Calculated properties

ZnS (#205)
functional: r2SCAN
volume: 18 Å³ per atom
measured: ZnS (P63mc): volume 19.81 Å³/atom (diffraction)

MgB<sub>36</sub>N<sub>36</sub> (#164)
functional: r²SCAN+rVV10
volume: 11 Å³ per atom

PbLi<sub>2</sub>TeO<sub>6</sub> (#34)
functional: r²SCAN+rVV10
energy of formation: -1.5 eV per atom

Sn<sub>12</sub>Ti<sub>3</sub>PdO<sub>32</sub> (#69)
functional: r²SCANh
theoretical band gap with spin-orbit coupling: 2.91 eV
density: 6.54 g/cm³
energy above competing phases: 27 meV/atom

Cs12Zn5GeSe12 (P1)
functional: r²SCAN+rVV10
shear modulus: 6 GPa
Young's modulus: 17 GPa

V<sub>5</sub>B<sub>6</sub> (#65)
functional: r2SCAN
density: 5.60 g/cm³
energy above competing phases: 6 meV/atom
states at Fermi level: 0.36 per eV per atom

In<sub>2</sub>Pd<sub>5</sub>Ge (#55), slab: large
functional: r2SCAN
adsorption energy of H less that of S by r2SCAN: 0.44 eV

Pt<sub>5</sub>ScGe (#123)
functional: LDA
energy of formation: -0.8 eV per atom

BiAlO3 (Pmc21)
functional: r2SCAN
hole self-trapping energy: 0.15 eV
depth of the self-trapped hole's level: 1.25 eV

Hf<sub>2</sub>O<sub>9</sub>As<sub>2</sub> (#64)
functional: r2SCAN
density: 5.88 g/cm³
energy above competing phases: 15 meV/atom
cohesive energy: 5.86 eV/atom

Cd2InO2(BO3) (Pbam)
functional: r2SCAN
density: 6.48 g/cm³
energy above competing phases: 5 meV/atom
cohesive energy: 4.60 eV/atom

monoclinic BiLaOS<sub>2</sub>
functional: r²SCAN+rVV10
energy of formation: -2.0 eV per atom

LiSi<sub>6</sub>N<sub>4</sub> (#9), (010)-oriented surface
functional: r2SCAN
surface energy: 1.3 J/m²

Ir<sub>5</sub>PuLa<sub>12</sub>O<sub>36</sub> (#2)
functional: r2SCAN
volume: 15 Å³ per atom

NbNaS<sub>2</sub> (#194), (0001)-oriented surface
functional: r2SCAN
ionization potential: 2.0 eV

In4Sb2S9 (P-3c1)
functional: r2SCAN
density: 4.68 g/cm³
energy above competing phases: 82 meV/atom
cohesive energy: 3.29 eV/atom

ZrMo3O8 (P3m1)
functional: r2SCAN
net moment: 0.0 μB per atom

K2CaSnO4 (C2/m)
functional: HSE06
theoretical band gap: 4.0 eV

BiBO<sub>3</sub> (#14)
functional: r2SCAN
net moment: 0.0 μB per atom

Mo<sub>8</sub>La<sub>7</sub>O<sub>24</sub> (#1)
functional: r²SCAN+U
largest atomic moment: 1.70 μB
magnetisation: 0.07 T
lead of parallel spins over the best other order: -78 meV per magnetic atom

Nb<sub>5</sub>Si<sub>3</sub> (#140), (101)-oriented surface
functional: r2SCAN
surface energy: 2.7 J/m²

WTl<sub>2</sub>O<sub>6</sub> (#150), element: O, face: (1 0 1)
functional: r2SCAN
energy of a vacancy of O in a face: -0.85 eV

PbTi3O7 (P21/m)
functional: r2SCAN
bulk modulus: 151 GPa

Al(IO3)3 (P63)
functional: r2SCAN
net moment: 0.0 μB per atom

KH2S3 (P1)
functional: HSE06
theoretical band gap: 3.1 eV

ordered Mg<sub>0.25</sub>Cd<sub>0.75</sub>S (#221)
functional: r²SCAN+rVV10
density: 5.21 g/cm³
energy above competing phases: 49 meV/atom
cohesive energy: 3.23 eV/atom

GdBaB<sub>4</sub>C<sub>4</sub> (#127)
functional: r2SCAN
net moment: 0.0 μB per atom

RuNiTa<sub>4</sub>C (#216)
functional: r2SCAN
volume: 14 Å³ per atom

NaCl-type CaTe, compare: elements
functional: LDA
volume in LDA: 29.96 Å³ per atom
formation energy in LDA: -1.715 eV per atom
measured: volume 31.93 Å³/atom (diffraction), formation enthalpy -65 kcal/mol (NaCl type, 298 K)

HfAgCsSe<sub>2</sub>S (#11)
functional: DD-RSH-CAM with spin-orbit coupling
theoretical band gap: 1.8 eV

Ti<sub>8</sub>ScN<sub>11</sub> (#12)
functional: r2SCAN
volume: 11 Å³ per atom

Cs2InAsTe (Pmna)
functional: HSE06
theoretical band gap: 1.8 eV